Ga4Al2SbPAs4 [C2]; MACE-MPA-0 (machine-learned potential); formation energy: -0.4 eV per atom
Ta2Nb3CN4 [I4/mmm]; GGA-PBEsol; formation energy: -1.0 eV per atom
Ti2V2Si3Ge [Fmm2]; PET-OMat-S (machine-learned potential); formation energy: -0.4 eV per atom
Pb2SSe [R-3m]; LDA (remark: doubtful: it includes the strain energy of another functional's geometry); formation energy: -0.5 eV per atom
PdSn4 intermetallic [Ccce]; GGA-PBEsol; formation energy: -0.3 eV per atom [measured: formation enthalpy = -135 kJ/mol, or -0.2798 eV/atom]
In2Ga4P5As [Pm]; r²SCAN (remark: doubtful: it includes the strain energy of another functional's geometry); formation energy: -0.4 eV per atom
Hf4Se5Te3 [Cm]; SCAN (remark: doubtful: it includes the strain energy of another functional's geometry); formation energy: -1.2 eV per atom
indium aluminum sulfide (InAlS3) [Cc]; r²SCAN; formation energy: -1.0 eV per atom
hafnium(IV) nitride (Hf3N4) [I-43d]; r²SCAN; formation energy: -1.7 eV per atom
Ag3NO4 [P-43n]; SevenNet-0 (machine-learned potential); formation energy: 0.0 eV per atom
orthorhombic barium fluoride; GGA-PBE; formation energy: -3.8 eV per atom [measured: BaF2 (Fm-3m): formation enthalpy = -286.9 kcal/mol (single crystal, 298 K)]
Sn5SiGe6 [P3m1]; MACE-MPA-0 (machine-learned potential); formation energy: 0.1 eV per atom
molybdenum trioxide (MoO3) [Ama2]; PBE+D3(BJ); formation energy: -1.9 eV per atom [measured: MoO3 (orthorhombic, Pnma): formation enthalpy = -745 kJ/mol, or -1.93 eV/atom (298 K)]
strontium copper oxide (Sr2Cu3O5) [Immm]; MACE-MPA-0 (machine-learned potential); formation energy: -1.6 eV per atom
GeSb2Se2Te2 [R3m]; rVV10; formation energy: -0.2 eV per atom
diplatinum silicide (Pt2Si) [I4/mmm]; PET-OMAD-S (machine-learned potential) (remark: doubtful); formation energy: -0.7 eV per atom [measured: formation enthalpy = -190 kJ/mol (298.15 K, calorimetry)]
Hg3Mg3Se5S [P31m]; MACE-MPA-0 (machine-learned potential); formation energy: -0.7 eV per atom
Ga2Al2NAs2P [Cm]; MACE-MPA-0 (machine-learned potential); formation energy: -0.4 eV per atom
MgCdSn2O6 [R3]; r²SCAN; formation energy: -2.0 eV per atom
Mo2WSn6 [C222]; LDA; formation energy: 0.2 eV per atom
NaFeAs [P4/nmm]; SCAN (remark: doubtful: it includes the strain energy of another functional's geometry); formation energy: -0.2 eV per atom
Co4AlGa3 intermetallic [Im-3m]; LDA; formation energy: -0.5 eV per atom
Ba2Mg3HfZrCo2 [Pm]; GGA-PBEsol (remark: doubtful: it includes the strain energy of another functional's geometry); formation energy: 0.1 eV per atom
MgZnCd8Se10 [Pm]; GGA-PBEsol (remark: doubtful: it includes the strain energy of another functional's geometry); formation energy: -0.6 eV per atom